Simulation summary

monoclinic IrSbP [P2$_1$/c, no. 14], (001) plane strained biaxially by +3% by r²SCAN+SOC -> calculated bandgap 0.86 eV
monoclinic WCa$_3$O$_6$ [C2/m, no. 12] by AK13 -> calculated bandgap 3.72 eV [measured: WCa3O6 (P21/c): band gap = 3.6 eV (powder, diffuse reflectance)]
orthorhombic NiSbO$_2$ [C222$_1$, no. 20], uniaxial [100] strain of +3% by v2-sregTM -> calculated bandgap 0.00 eV
orthorhombic perovskite GaLaO$_3$ by LDA -> calculated bandgap 3.66 eV [measured: band gap = 4.4 eV]
tetragonal PtAg$_2$BaSi [I4mm, no. 107] by HSE06 -> calculated bandgap 0.00 eV
triclinic Ga$_2$MgS$_3$Se [P1, no. 1] by M06 -> calculated bandgap 4.18 eV
orthorhombic In$_5$N$_2$P$_2$As [Imm2, no. 44] by HISS -> calculated bandgap 0.67 eV
monoclinic TaScO$_4$ [C2/c, no. 15], (001) plane strained biaxially by -3.6% by HSE06 -> calculated bandgap 5.41 eV
monoclinic ordered AuGaSe$_{0.5}$S$_{1.5}$ [Cm, no. 8] by HSE06 -> calculated bandgap 2.49 eV
Ag2Zn3 [R-3m] by HSE06 -> calculated bandgap 0.00 eV
tetragonal VTaSi$_2$As$_2$ [P4mm, no. 99] by optB88-vdW -> calculated bandgap 0.00 eV
orthorhombic ordered Mg$_{0.5}$Zn$_{0.5}$S$_{0.25}$Se$_{0.75}$ [Pmm2, no. 25] by DD-r²SCANH+SOC -> calculated bandgap 3.61 eV